According to r2SCAN meta-GGA, HfSn₂SiO₈ (space group #119) (remark: without LO-TO splitting) has a maximum zone-center phonon frequency (no LO-TO splitting) of 946 cm^-1.
At the HSE06 hybrid DFT level, IrRhCdGa (space group #216) (remark: without LO-TO splitting) shows a maximum zone-center phonon frequency (no LO-TO splitting) of 212 cm^-1.
According to DFT (PBEsol), K₂CaIBr₃ (space group #8) (uniaxial [010] strain of +3%, laterally clamped) (remark: without LO-TO splitting) has a maximum zone-center phonon frequency (no LO-TO splitting) of 198 cm^-1.
According to r2SCAN meta-GGA, LiHgBiF₆ (space group #143) (uniaxial [0001] strain of +0.5%) (remark: without LO-TO splitting) has a maximum zone-center phonon frequency (no LO-TO splitting) of 415 cm^-1.
At the DFT (PBEsol) level, rubidium iodate (RbIO₃) (space group #160) (remark: without LO-TO splitting) shows a maximum zone-center phonon frequency (no LO-TO splitting) of 706 cm^-1.
At the DFT (PBEsol) level, Rh₃Ir (space group #221) (remark: without LO-TO splitting) shows a maximum zone-center phonon frequency (no LO-TO splitting) of 232 cm^-1.
At the DFT-LDA level, PbSnTe₂ (space group #160) (uniaxial [11̄00] strain of -1.2%) (remark: without LO-TO splitting) shows a maximum zone-center phonon frequency (no LO-TO splitting) of 141 cm^-1. Experimentally, unstrained Pb0.5Sn0.5Te (alloy, cubic rocksalt, Fm-3m) has a highest zone-centre phonon of 41.13 cm⁻¹ (300 K, inelastic neutron scattering).
At the HSE06 hybrid DFT level, iron digermanide (FeGe₂) (space group #136) (remark: without LO-TO splitting) shows a maximum zone-center phonon frequency (no LO-TO splitting) of 375 cm^-1.
According to DFT (PBEsol), Tl₄SbPBi₂ (space group #82) (with the lattice vectors of In₄SbPBi₂) (remark: without LO-TO splitting) has a maximum zone-center phonon frequency (no LO-TO splitting) of 282 cm^-1.
At the PET-OMat-S+D3(BJ) (machine-learned potential) level, K₂HfCl₂I₄ (space group #12) (remark: without LO-TO splitting) shows a maximum zone-center phonon frequency (no LO-TO splitting) of 297 cm^-1.
According to vdW-DF-C09, Rb₂LiBi (space group #63) (ε_biax = +2% in the (001) plane) (remark: without LO-TO splitting) has a maximum zone-center phonon frequency (no LO-TO splitting) of 402 cm^-1.
According to SevenNet-0 (machine-learned potential), SrScAgSe₃ (space group #63) (remark: without LO-TO splitting) has a maximum zone-center phonon frequency (no LO-TO splitting) of 178 cm^-1.
At the r2SCAN meta-GGA level, HgCdC₄N₄S₄ (space group #82) (uniaxial [100] strain of +3%) (remark: without LO-TO splitting) shows a maximum zone-center phonon frequency (no LO-TO splitting) of 2199 cm^-1. Experimentally, unstrained HgCdC4N4S4 (I-4) has a highest zone-centre phonon of 2120 cm⁻¹ (FTIR absorption).
At the HSEsol level, ZrNbAl (space group #194) (remark: without LO-TO splitting) shows a maximum zone-center phonon frequency (no LO-TO splitting) of 360 cm^-1.
According to PET-OMat-S+D3(BJ) (machine-learned potential), YTeCl (space group P4/nmm) (remark: without LO-TO splitting) has a maximum zone-center phonon frequency (no LO-TO splitting) of 280 cm^-1.
At the DFT (PBEsol) level, aluminum orthotantalate (AlTaO₄) (space group #13) (with the lattice vectors of AlVO₄) (remark: without LO-TO splitting) shows a maximum zone-center phonon frequency (no LO-TO splitting) of 962 cm^-1.
At the r2SCAN meta-GGA level, Mg₂SnPbS₂Se₂ (space group #8) (uniaxial [001] strain of -1%) (remark: without LO-TO splitting) shows a maximum zone-center phonon frequency (no LO-TO splitting) of 319 cm^-1.
According to r2SCAN meta-GGA, V2AlC MAX phase (space group P63/mmc) (+1.5% uniaxial strain along [1-100]) (remark: without LO-TO splitting) has a maximum zone-center phonon frequency (no LO-TO splitting) of 702 cm^-1.
According to r2SCAN meta-GGA, CaLaNi₂Si₄ (space group #38) (remark: without LO-TO splitting) has a maximum zone-center phonon frequency (no LO-TO splitting) of 389 cm^-1.
At the HSE06 hybrid DFT level, MnZrO₃ (space group #148) (remark: without LO-TO splitting) shows a maximum zone-center phonon frequency (no LO-TO splitting) of 649 cm^-1.
At the DFT (PBEsol) level, VNi₂Ga (space group #225) (remark: without LO-TO splitting) shows a maximum zone-center phonon frequency (no LO-TO splitting) of 225 cm^-1.
According to PET-OMat-S (machine-learned potential), HfFe₅ (space group #216) (uniaxial [110] strain of +3.6%) (remark: without LO-TO splitting) has a maximum zone-center phonon frequency (no LO-TO splitting) of 381 cm^-1.
At the DFT-LDA level, Ag₂InAlTe₂Se₂ (space group #1) (remark: without LO-TO splitting) shows a maximum zone-center phonon frequency (no LO-TO splitting) of 341 cm^-1.
At the HSE06 hybrid DFT level, CaZrHf₂O₇ (space group #5) (ε_biax = -1% in the (001) plane) (remark: without LO-TO splitting) shows a maximum zone-center phonon frequency (no LO-TO splitting) of 864 cm^-1.